{"formula": "KFe2F6", "sg": "P4/mmm", "xc": "DFT (r2SCAN)", "average volume per atom [Å3/atom]": 14.1}
{"formula": "BaMg2MnS4", "sg": "#121", "xc": "DFT (r2SCAN)", "average volume per atom [Å3/atom]": 23.9}
{"formula": "CaCN2 (calcium cyanamide)", "sg": "#152", "xc": "DFT (r2SCAN)", "average volume per atom [Å3/atom]": 14.2, "expt.": "CaCN2 (R-3m): volume = 14.54 Å³/atom (diffraction)"}
{"formula": "KCoS2", "sg": "#15", "xc": "r2SCAN+rVV10", "average volume per atom [Å3/atom]": 23.0}
{"formula": "Sc2BeC2", "sg": "#139", "xc": "r2SCAN+rVV10", "average volume per atom [Å3/atom]": 12.6}
{"formula": "CuZn2AlTe4", "sg": "#121", "xc": "DFT (r2SCAN)", "average volume per atom [Å3/atom]": 28.0}
{"formula": "LiMnP", "sg": "#74", "xc": "DFT (r2SCAN)", "average volume per atom [Å3/atom]": 16.1}
{"formula": "CuSbF6", "sg": "R-3", "xc": "r2SCAN+rVV10", "average volume per atom [Å3/atom]": 13.4}